## CrTiCN (Cm), +1.2% uniaxial strain along [010]
DFT (PBE) results
average DOS within approximately ±0.4 eV of the Fermi level: 0.314 states/eV per atom
largest atomic spin magnetic moment: 1.943 μB
energy relative to the unstrained structure: 1.847 meV atom⁻¹
uniaxial stress σ (positive in tension): 5.441 GPa

## Ti-Ta-Ni-Al compound Ti2TaNi2Al11 (P4mm, tetragonal), +2% equibiaxial strain in (100)
DFT (PBE) results
average DOS within approximately ±0.4 eV of the Fermi level: 0.420 states/eV per atom
energy relative to the unstrained structure: 7.237 meV atom⁻¹
average in-plane normal stress (+ tensile, − compressive): 3.879 GPa

## AuAg2Cu2In7 (P2), at 2 GPa
DFT (PBEsol) results
average DOS within approximately ±0.4 eV of the Fermi level: 0.352 states/eV per atom

## MgTi11Si8 (magnesium titanium silicide) (P4/m, tetragonal), -1.6% equibiaxial strain in (001)
DFT-LDA results
average DOS within approximately ±0.4 eV of the Fermi level: 0.748 states/eV per atom

## Mo5B2Si (T2), pressurized to 15 GPa
WC results
average DOS within approximately ±0.4 eV of the Fermi level: 0.579 states/eV per atom

## Ni3GeSi2 (Pmm2), +2% biaxial strain in the (001) plane
revTPSS results
average DOS within approximately ±0.4 eV of the Fermi level: 0.309 states/eV per atom

## Ga13Ge2 (gallium germanide) (R-3m, rhombohedral)
r2SCAN meta-GGA results
remark: doubtful
average DOS within approximately ±0.4 eV of the Fermi level: 0.247 states/eV per atom

## MnS2 (manganese sulfide) (Pa-3, cubic), ε_[111] = -2.25%, uniaxial
DFT (PBEsol) results
average DOS within approximately ±0.4 eV of the Fermi level: 0.637 states/eV per atom
degree of spin polarisation around E_F: -94.31 %
largest atomic spin magnetic moment: 1.124 μB
energy relative to the unstrained structure: 4.587 meV atom⁻¹
uniaxial stress σ (positive in tension): -4.606 GPa
measured: unstrained MnS2 (pyrite, Pa-3): ordered moment = 5 μB (for Mn)

## Co2Ni2SnSi7 (Fmm2)
r2SCAN meta-GGA results
average DOS within approximately ±0.4 eV of the Fermi level: 0.192 states/eV per atom

## Sn2SiGeTe8 (Pmmm, orthorhombic)
DFT (PBEsol) results
average DOS within approximately ±0.4 eV of the Fermi level: 0.761 states/eV per atom

## ordered Nb0.5Ta0.5N (P-6m2, hexagonal), -0.5% equibiaxial strain in (0001)
DFT (PBEsol) results
average DOS within approximately ±0.4 eV of the Fermi level: 0.188 states/eV per atom

## Co-Pt-Ni compound Co10Pt5Ni (Pm, monoclinic)
RPBE results
average DOS within approximately ±0.4 eV of the Fermi level: 0.927 states/eV per atom
degree of spin polarisation around E_F: -59.43 %
largest atomic spin magnetic moment: 1.827 μB

## Co-Pt-Ni compound CoPt2Ni (Cmmm, orthorhombic), -0.75% equibiaxial strain in (100)
DFT (PBE) results
remark: not the ground state
average DOS within approximately ±0.4 eV of the Fermi level: 1.496 states/eV per atom
largest atomic spin magnetic moment: 1.842 μB

## TaWMoP3 (tantalum tungsten molybdenum phosphide) (P-6m2, hexagonal), P-6m2-ordered, unlike-pair fraction 0%
RPBE results
average DOS within approximately ±0.4 eV of the Fermi level: 0.372 states/eV per atom

## HfFe6Ge6 (hafnium iron germanide) (P6/mmm, hexagonal)
DFT (PBE) results
average DOS within approximately ±0.4 eV of the Fermi level: 0.857 states/eV per atom
degree of spin polarisation around E_F: -22.35 %
largest atomic spin magnetic moment: 1.898 μB
measured: ordered moment = 1.9 μB (for Fe, powder neutron diffraction at low temperature)

## TaWMo2Se8 (tantalum tungsten molybdenum selenide) (Cm, monoclinic), ε_[001] = +0.75%, uniaxial
PBE+D3(BJ) results
remark: doubtful
average DOS within approximately ±0.4 eV of the Fermi level: 0.270 states/eV per atom

## WMo2VS8 (tungsten molybdenum vanadium sulfide) (Pmm2, orthorhombic)
r2SCAN meta-GGA results
average DOS within approximately ±0.4 eV of the Fermi level: 0.231 states/eV per atom

## Zr2CN (Pmmm, orthorhombic), lattice fixed to that of Nb2CN
DFT (PBE) results
average DOS within approximately ±0.4 eV of the Fermi level: 0.197 states/eV per atom

## Pt8In2As (platinum indium arsenide) (P4/mmm, tetragonal)
DFT (PBE) results
average DOS within approximately ±0.4 eV of the Fermi level: 0.407 states/eV per atom

## Sn2Ge7C3 (P3m1, trigonal)
DFT (PBE) results
average DOS within approximately ±0.4 eV of the Fermi level: 0.277 states/eV per atom

## Ti2VSnSe8 (titanium vanadium tin selenide) (P-3m1, trigonal), -3.6% biaxial (0001) strain at constant perpendicular cell length
DFT (PBE) results
average DOS within approximately ±0.4 eV of the Fermi level: 0.402 states/eV per atom
degree of spin polarisation around E_F: 23.69 %
largest atomic spin magnetic moment: 1.409 μB

## TiCrAlC (titanium chromium aluminum carbide) (P-3m1, trigonal), P3m1-ordered, unlike-pair fraction 17%
DFT-LDA results
average DOS within approximately ±0.4 eV of the Fermi level: 0.691 states/eV per atom

## Ge5Sn (P2/m, monoclinic), +2.4% biaxial (001) strain at constant perpendicular cell length
DFT (PBEsol) results
average DOS within approximately ±0.4 eV of the Fermi level: 0.089 states/eV per atom
energy relative to the unstrained structure: 12.49 meV atom⁻¹
average in-plane normal stress (+ tensile, − compressive): 3.264 GPa

## AlTaTe4 (aluminum tantalum telluride) (P-6m2, hexagonal)
PBE+D3(BJ) results
average DOS within approximately ±0.4 eV of the Fermi level: 0.666 states/eV per atom

## MgCr6Al2GaAs3 (P-6m2, hexagonal), +0.5% equibiaxial strain in (0001)
DFT-LDA results
average DOS within approximately ±0.4 eV of the Fermi level: 0.755 states/eV per atom

## Co3Pd2 (I4/mmm), spins alternating (100) planes
DFT (PBEsol) results
average DOS within approximately ±0.4 eV of the Fermi level: 1.662 states/eV per atom
largest atomic spin magnetic moment: 1.855 μB
energy relative to the ferromagnetically initialized state: 167.9 meV per Co atom

## Ag-Cu-Sn compound Ag5CuSn2 (Pm, monoclinic)
r2SCAN meta-GGA results
average DOS within approximately ±0.4 eV of the Fermi level: 0.256 states/eV per atom

## AlBP2 (P-6m2, hexagonal)
DFT-LDA results
average DOS within approximately ±0.4 eV of the Fermi level: 0.316 states/eV per atom

## CoNi4Si10 (cobalt nickel silicide) (R-3m, rhombohedral), pressurized to 6 GPa
DFT (PBEsol) results
average DOS within approximately ±0.4 eV of the Fermi level: 0.212 states/eV per atom

## Zr3Si4C3Ge4 (R3m, rhombohedral)
DFT-LDA results
average DOS within approximately ±0.4 eV of the Fermi level: 0.453 states/eV per atom

## Hf2ZrVSe8 (P-3m1)
revPBE results
average DOS within approximately ±0.4 eV of the Fermi level: 0.317 states/eV per atom
degree of spin polarisation around E_F: 55.47 %
largest atomic spin magnetic moment: 1.514 μB

## Ti2Co2GeSi (P-6)
WC results
average DOS within approximately ±0.4 eV of the Fermi level: 0.761 states/eV per atom